Neutral interstitial O (O_i) in triclinic VTiP4O14 (P1, #1) (40 atoms per supercell) was studied in PBE0 (remark: doubtful), where its calculated largest eigenvalue gap in the neighborhood of the Fermi level equals 3.659 eV. t-HfO2 was studied in MACE-MPA-0+D3(BJ) (machine-learned potential), where its volume per atom equals 11.0 Å³ per atom. As measured, HfO2 (P21/c) has a volume of 11.53 Å³/atom (diffraction). Within r²SCAN, the AlAs(110) surface (4.1 Å thick layer) is found to have a conduction band minimum below the vacuum level of 3.64 eV. Experimentally, AlAs (F-43m) has an electron affinity of 3.5 eV (approximate value). VSnH (P-6m2) was studied in PBEsol, where its Debye temperature Θ_D from the average sound velocity equals 435.6 K. Within PET-OMAD-S (machine-learned potential), trigonal Zn6Sr3AsP2Sb3 (P31m, #157) is found to have a shear sound speed (polycrystalline) of 1.990 km s⁻¹ and a Debye temperature Θ_D from the average sound velocity of 232.2 K. orthorhombic AlIn2P3 (Imm2, #44) was studied in PBEsol, where its ΔH_f equals -0.34 eV/atom. Substitutional N on the O site (NO) (next to 1 Si) in sillimanite (Al2SiO5) (1 of 20 replaced) was studied in PBEsol, where its cell spin magnetic moment equals 1 Bohr magnetons and its highest spin moment of any atom equals 0.516 Bohr magnetons. cubic RuCo3 (Pm-3m, #221) was studied in PBE, where its compression modulus equals 210 GPa.